Simulation summary

| Compound | Symmetry | System | Method | Remark | Result | measured |
|---|---|---|---|---|---|---|
| wolframite-type InVO4 | P2/c | - | N12 | - | calculated smallest valence-to-conduction band gap at the same k-point 1.556 eV | - |
| AsP | P21/m | 2D form, 1 monolayer | rVV10 | - | electron affinity 4.15 eV | - |
| Na2PbI4 | Cmmm | - | optB88-vdW | - | calculated largest gap near E_F 2.894 eV; calculated gap between the highest occupied and lowest unoccupied levels 2.894 eV | - |
| LaScSe2 (11-20) surface | R-3m | d_slab = 11.9 Å | PBEsol | - | DOS within ~0.2 eV of E_F 0.552 states/eV per atom | - |
| Ag2Cu3 (101) surface | I4/mmm | d_slab = 8.2 Å | vdW-DF-cx | - | work function 4.29 eV | - |
| RbIO3 (110) surface | Pmn21 | d_slab = 10.9 Å | rSCAN | - | calculated smallest valence-to-conduction band gap at the same k-point 3.795 eV | bulk RbIO3 (R3m): band gap 4.0 eV (powder) |
| Fr2PdBr6 | Fm-3m | - | r2SCAN | - | formation energy per atom -1.28 eV per atom | - |
| Pb5Sn2Se7 | Immm | neutral point defect Vac_{Se} (site 4 of 4), 28-atom cell, chemical potentials of the pure elements | LDA | doubtful: it includes the strain energy of another functional's geometry | defect formation energy 2.48 eV | - |
| W2Mo2STe7 | P3m1 | neutral point defect Vac_{Te} (site 5 of 7), 36-atom cell, chemical potentials of the pure elements | rVV10 | doubtful: a reported test of magnetic order or of stability may not show what is said of it | defect formation energy 1.86 eV | - |
| Ti5Pt4NiGe5 | Cm | neutral point defect Vac_{Ti} (site 3 of 5), supercell of 45 atoms | r²SCAN+rVV10 | - | net spin magnetization integrated over the cell 2 μ_B; largest single-site spin moment (m_max) 0.143 μ_B | - |
| Ti2Mo5 | R-3m | Pb substituting for Mo (site 2 of 3), 1 in 20 | r²SCAN+rVV10+SOC | - | DOS within ~0.4 eV of E_F 0.772 states/eV per atom | - |
| Cs2TlVSe4 | I-42m | - | HISS | - | calculated band gap 2.92 eV | - |